DFT results

Ga2Pt5Y in Fmmm; PET-OMAD-S (machine-learned potential); mean atomic volume 15.7 Å3/atom
NiFe8 in I4/mmm; DFT-PBEsol; mean atomic volume 11.0 Å3/atom
ordered Cd0.8Hg0.2O in C2/m; MACE-MPA-0 (machine-learned potential); mean atomic volume 13.9 Å3/atom
SrTiNiAs2 in I-4m2; MACE-MPA-0 (machine-learned potential); mean atomic volume 20.6 Å3/atom
NbSn2S6 in P-31m; rVV10; mean atomic volume 23.2 Å3/atom
Sc5GeSe3S2 in Cm; HSE12s; mean atomic volume 21.1 Å3/atom
Fe2Rh4Pt3 in C2/m; DFT-HSE06 (remark: not the ground state; doubtful); mean atomic volume 14.2 Å3/atom
Sn3Ba4GeO12 in P1; DFT-r2SCAN; mean atomic volume 18.2 Å3/atom
RhMnBaAs2 in I-4m2; PET-OMat-S (machine-learned potential); mean atomic volume 21.7 Å3/atom
Hf3ZrSe8 in P1; WC; mean atomic volume 22.2 Å3/atom
sodium bismuthide (Na3Bi) in P-3c1; PET-OMat-S (machine-learned potential); mean atomic volume 31.9 Å3/atom
Ca2Sc3InO8 in Cm; PBE0-1/3; mean atomic volume 11.9 Å3/atom
Cu4Ni3 in C2/m; DFT-PBEsol; mean atomic volume 10.9 Å3/atom
CoZr2Si2 in C2/m; MACE-MPA-0 (machine-learned potential); mean atomic volume 15.9 Å3/atom
NiRh3 in Fmmm; DFT-PBEsol (remark: doubtful: it relaxed to a cell whose proportions differ from the given one's by over 8%); mean atomic volume 12.8 Å3/atom
Ag2In2Te3Se in Pc; PET-OMat-S (machine-learned potential); mean atomic volume 33.5 Å3/atom
In2AlGa2As4Bi in C2221; PET-OMat-S (machine-learned potential); mean atomic volume 27.9 Å3/atom
AlPt8 in I4/mmm; MEAM (force field); mean atomic volume 14.8 Å3/atom
TaVN in Cm; rev-vdW-DF2; mean atomic volume 11.9 Å3/atom
CaAuAs in P-6m2; MACE-MPA-0 (machine-learned potential); mean atomic volume 23.0 Å3/atom
HfZnCuLiS4 in P222; BLYP; mean atomic volume 22.0 Å3/atom
Zn6Cd4SeS3Te6 in Cm; DFT-PBEsol; mean atomic volume 27.0 Å3/atom
iron (Fe) in Fm-3m; DFT-PBEsol (remark: doubtful); mean atomic volume 9.8 Å3/atom; vs observed: Fe (Im-3m): volume 11.64 Å³/atom (10 K, diffraction)
CuSiO3 in Pmma; rev-vdW-DF2 (remark: not the ground state); mean atomic volume 11.6 Å3/atom; vs observed: CuSiO3 (R-3): volume 15.50 Å³/atom (diffraction)